DFT results

[r2SCAN+U] MnF4 (manganese fluoride) (P-42_1m, No. 113): maximum local magnetic moment = 2.35 μ_B, volume magnetization μ0M = 0.00 T, energetic preference for ferromagnetism over the lowest-lying alternative ordering = -3.7 meV per magnetic atom
[r2SCAN] Co3Se2 (cobalt selenide) (P4_2/nnm, No. 134): maximum local magnetic moment = 1.70 μ_B, volume magnetization μ0M = 0.00 T, magnitude of the spin polarization at the Fermi level = 0.0 %, energetic preference for ferromagnetism over the lowest-lying alternative ordering = -79 meV per magnetic atom
[r2SCAN] Fe-Co-Ni compound Fe2CoNi (P4/mmm, No. 123): maximum local magnetic moment = 3.09 μ_B, volume magnetization μ0M = 2.19 T, magnitude of the spin polarization at the Fermi level = 68 %, energetic preference for ferromagnetism over the lowest-lying alternative ordering = 176 meV per magnetic atom
[r2SCAN] Mn11Fe2Al2Si3 (I-4m2): maximum local magnetic moment = 3.44 μ_B, volume magnetization μ0M = 0.33 T, magnitude of the spin polarization at the Fermi level = 64 %
[r2SCAN] V6Ge2C (P-62m, No. 189): maximum local magnetic moment = 0.34 μ_B, volume magnetization μ0M = 0.07 T, magnitude of the spin polarization at the Fermi level = 3 %
[r2SCAN] Sr2Ni3Sb2O12 (C2/m, No. 12): maximum local magnetic moment = 1.59 μ_B, volume magnetization μ0M = 0.00 T, energetic preference for ferromagnetism over the lowest-lying alternative ordering = -1 meV per magnetic atom
[r2SCAN] La3Fe2Mo2O12 (lanthanum iron molybdenum oxide) (P1, No. 1) (remark: the magnetic order is undecided): maximum local magnetic moment = 3.62 μ_B, volume magnetization μ0M = 0.34 T, magnitude of the spin polarization at the Fermi level = 100 %, energetic preference for ferromagnetism over the lowest-lying alternative ordering = 3 meV per magnetic atom
[r2SCAN+U] Hg2MnF6 (mercury manganese fluoride) (P4_2/mnm, No. 136): maximum local magnetic moment = 4.22 μ_B, volume magnetization μ0M = 0.00 T, energetic preference for ferromagnetism over the lowest-lying alternative ordering = -3 meV per magnetic atom
[r2SCAN+rVV10] perovskite YRuO3: maximum local magnetic moment = 0.58 μ_B, volume magnetization μ0M = 0.00 T, energetic preference for ferromagnetism over the lowest-lying alternative ordering = -9 meV per magnetic atom; vs experimental value: ordered moment 0.33 μB (for Ru, 1.7 K, neutron powder diffraction)
[r2SCAN] Zr2VCr2Al (Cmcm): maximum local magnetic moment = 2.69 μ_B, volume magnetization μ0M = 0.06 T, magnitude of the spin polarization at the Fermi level = 3 %
[r2SCAN+rVV10] CrGeTe3 (R-3, No. 148): maximum local magnetic moment = 3.20 μ_B, volume magnetization μ0M = 0.25 T, energetic preference for ferromagnetism over the lowest-lying alternative ordering = 1.8 meV per magnetic atom; vs experimental value: ordered moment 3 μB (layered van der Waals crystal, ferromagnetic, single crystal, for Cr, 10 K, magnetization), saturation moment per atom 0.6 μB (layered van der Waals honeycomb, single crystal, 2 K, isothermal magnetization)
[r2SCAN+U] MgNi2F9 (magnesium nickel fluoride) (P1, No. 1) (remark: the magnetic order is undecided): maximum local magnetic moment = 0.89 μ_B, volume magnetization μ0M = 0.09 T, energetic preference for ferromagnetism over the lowest-lying alternative ordering = 0.0 meV per magnetic atom
[r2SCAN] La3Sn2Si (lanthanum tin silicide) (Cmcm, No. 63) (remark: the magnetic order is undecided): maximum local magnetic moment = 0.20 μ_B, volume magnetization μ0M = 0.04 T, magnitude of the spin polarization at the Fermi level = 1 %, energetic preference for ferromagnetism over the lowest-lying alternative ordering = 1 meV per magnetic atom
[PBE] CsEuInTe3 (cesium europium indium telluride) (Cmcm, No. 63): maximum local magnetic moment = 6.81 μ_B, volume magnetization μ0M = 0.31 T, magnitude of the spin polarization at the Fermi level = 83 %, energetic preference for ferromagnetism over the lowest-lying alternative ordering = 0.0 meV per magnetic atom
[r2SCAN] Sr3FeRu2O9 (strontium iron ruthenium oxide) (P4/mmm, No. 123): maximum local magnetic moment = 3.59 μ_B, volume magnetization μ0M = 0.60 T, magnitude of the spin polarization at the Fermi level = 56 %, energetic preference for ferromagnetism over the lowest-lying alternative ordering = 26 meV per magnetic atom
[r2SCAN+rVV10] CsU2Se6 (cesium uranium selenide) (Immm, No. 71) (remark: the magnetic order is undecided): maximum local magnetic moment = 1.95 μ_B, volume magnetization μ0M = 0.17 T, magnitude of the spin polarization at the Fermi level = 48 %, energetic preference for ferromagnetism over the lowest-lying alternative ordering = 0.0 meV per magnetic atom
[r2SCAN] Sr2MnFeAs2F2 (P4_2/nmc, No. 137) (remark: the magnetic order is undecided): maximum local magnetic moment = 3.82 μ_B, volume magnetization μ0M = 0.08 T, magnitude of the spin polarization at the Fermi level = 100 %, energetic preference for ferromagnetism over the lowest-lying alternative ordering = -288.9 meV per magnetic atom
[PBE0] Mn2TaAs2F3 (C2): maximum local magnetic moment = 3.99 μ_B, volume magnetization μ0M = 0.00 T, energetic preference for ferromagnetism over the lowest-lying alternative ordering = -28 meV per magnetic atom
[r2SCAN+rVV10] LiMnGeF7 (P3, No. 143) (remark: the magnetic order is undecided): maximum local magnetic moment = 4.24 μ_B, volume magnetization μ0M = 0.17 T, energetic preference for ferromagnetism over the lowest-lying alternative ordering = -16 meV per magnetic atom
[r2SCAN] Li2Mn2Tl13O3 (lithium manganese thallium oxide) (C2/m, No. 12): maximum local magnetic moment = 4.10 μ_B, volume magnetization μ0M = 0.00 T, magnitude of the spin polarization at the Fermi level = 0.0 %, energetic preference for ferromagnetism over the lowest-lying alternative ordering = -23 meV per magnetic atom
[r2SCAN] RhIrPt (P3m1): maximum local magnetic moment = 0.72 μ_B, volume magnetization μ0M = 0.13 T, magnitude of the spin polarization at the Fermi level = 8 %, energetic preference for ferromagnetism over the lowest-lying alternative ordering = 2 meV per magnetic atom
[r2SCAN] Sr-Cd-Pb compound Sr5CdPb3 (P6_3/mcm, No. 193): maximum local magnetic moment = 0.10 μ_B, volume magnetization μ0M = 0.03 T, magnitude of the spin polarization at the Fermi level = 6 %, energetic preference for ferromagnetism over the lowest-lying alternative ordering = 2 meV per magnetic atom
[r2SCAN] Li3Fe5S8 (lithium iron sulfide) (P-4, No. 81): maximum local magnetic moment = 3.45 μ_B, volume magnetization μ0M = 0.11 T, energetic preference for ferromagnetism over the lowest-lying alternative ordering = -341 meV per magnetic atom
[r2SCAN+rVV10] Na5Fe4O8 (sodium iron oxide) (P1, No. 1): maximum local magnetic moment = 3.53 μ_B, volume magnetization μ0M = 0.05 T, energetic preference for ferromagnetism over the lowest-lying alternative ordering = -252.3 meV per magnetic atom